{"formula": "Mg₂SSe(112̄0) surface", "sg": "R3m", "case": "8.3-Å-thick slab", "xc": "HSE06@PBE", "electron affinity χ [eV]": 3.09}
{"formula": "Si2GeSn", "sg": "P3m1", "case": "(11-20) surface, 8.1 Å film, hydrogen-capped", "xc": "RPBE", "electron affinity χ [eV]": 3.27}
{"formula": "HfZrP₂Cl₂", "sg": "Pm", "case": "free-standing 2D crystal, number of layers: 1", "xc": "HSE06@PBE", "remark": "doubtful", "electron affinity χ [eV]": 4.20}
{"formula": "wurtzite InSb(101̄0) surface", "case": "8.0-Å-thick slab", "xc": "HSE06+D3(BJ)", "electron affinity χ [eV]": 3.67, "measured": "InSb (zincblende, F-43m): electron affinity = 4.59 eV (298 K)"}
{"formula": "GaAlPSb(112̄0) surface", "sg": "P3m1", "case": "6.1-Å-thick slab", "xc": "DFT-r2SCAN", "electron affinity χ [eV]": 4.63}
{"formula": "BNbO₄(110) surface", "sg": "I4₁/amd", "case": "8.7-Å-thick slab", "xc": "DFT-r2SCAN", "electron affinity χ [eV]": 5.00}
{"formula": "GeSb₂Se₂Te₂", "sg": "R3m", "case": "free-standing 2D crystal, number of layers: 1", "xc": "DFT (LDA)", "remark": "doubtful", "electron affinity χ [eV]": 5.12}
{"formula": "LaSiGeTaO₈(100) surface", "sg": "I4̄m2", "case": "6.9-Å-thick slab", "xc": "DFT-r2SCAN", "electron affinity χ [eV]": 3.96}
{"formula": "Li₂LuBiS₄(010) surface", "sg": "C2/m", "case": "9.6-Å-thick slab", "xc": "HSE06@PBE", "electron affinity χ [eV]": 3.56}
{"formula": "PtS₂", "case": "free-standing 2D crystal", "xc": "LAK", "electron affinity χ [eV]": 4.59}
{"formula": "rock salt MgS(001) surface", "case": "12.9-Å-thick slab", "xc": "HSE06@PBE", "electron affinity χ [eV]": 2.35}
{"formula": "Na3PS4", "case": "(001) film, about 14 Å thick (on the ordered crystal's own axes), with Te for the outermost S", "xc": "DFT-r2SCAN", "electron affinity χ [eV]": 3.88}
{"formula": "Zn₄S₃Te(112̄0) surface", "sg": "P3m1", "case": "7.8-Å-thick slab", "xc": "DFT-PBEsol", "electron affinity χ [eV]": 3.52}
{"formula": "Pb₃Cd₂Te₅(100) surface", "sg": "C2/m", "case": "6.4-Å-thick slab", "xc": "DFT-r2SCAN", "electron affinity χ [eV]": 4.53}
{"formula": "tiemannite (HgSe)", "case": "(110) facet, 6.6-Å-thick slab", "xc": "DFT-HSE06", "electron affinity χ [eV]": 4.48}
{"formula": "wurtzite CdS(112̄0) surface", "sg": "P6₃mc", "case": "4.1-Å-thick slab", "xc": "LAK", "electron affinity χ [eV]": 3.69, "measured": "CdS (P63mc): electron affinity = 4.5 eV (n-type)"}
{"formula": "rhombohedral InSe", "case": "free-standing 2D crystal, number of layers: 1", "xc": "PBEsol+D3(BJ)", "electron affinity χ [eV]": 4.21, "measured": "InSe (layered, R3m): electron affinity = 4.45 eV (few layers)"}
{"formula": "TaNSe", "sg": "P21/c", "case": "(001) surface, 11.2 Å film", "xc": "r2SCAN+rVV10", "electron affinity χ [eV]": 5.54}
{"formula": "WMoO₆", "sg": "Pm", "case": "free-standing 2D crystal, 2 monolayers", "xc": "rev-vdW-DF2", "remark": "doubtful", "electron affinity χ [eV]": 7.21}
{"formula": "hexagonal ZnSe(101̄0) surface", "case": "3.5-Å-thick slab", "xc": "DFT-PBEsol", "electron affinity χ [eV]": 3.43, "measured": "ZnSe (F-43m): electron affinity = 4.09 eV (approximate value)"}
{"formula": "Cu2InAlO4", "sg": "C2/m", "case": "(010) surface, 7.6 Å film", "xc": "DFT-PBEsol", "electron affinity χ [eV]": 4.31}
{"formula": "Cd₂HgSSe₂(100) surface", "sg": "Imm2", "case": "4.3-Å-thick slab", "xc": "PBE+D3(BJ)", "electron affinity χ [eV]": 4.06}
{"formula": "GaS", "sg": "R3̄m", "case": "free-standing 2D crystal, 3 monolayers", "xc": "PBE+D3(BJ)", "electron affinity χ [eV]": 3.88}
{"formula": "In₂GaSe₃", "sg": "Cm", "case": "free-standing 2D crystal, 2 monolayers", "xc": "PBE+D3(BJ)", "electron affinity χ [eV]": 4.45}